When As1 S1 Sc2 [Pnma, no. 62] is calculated with r2SCAN, the bulk modulus B0 is 94 GPa.
When Nb2 Pd3 Se8 [Pbam, no. 55] is calculated with r2SCAN, the bulk modulus B0 is 25 GPa.
When Cr2GaC MAX phase [P6_3/mmc, no. 194] is calculated with LDA, the bulk modulus B0 is 218 GPa. In experiments on it, the bulk modulus is 188 GPa (powder, synchrotron XRD in a diamond anvil cell to 50 GPa).
When Al2 Pt5 Zn1 [Cmmm, no. 65] is calculated with r2SCAN, the bulk modulus B0 is 224 GPa.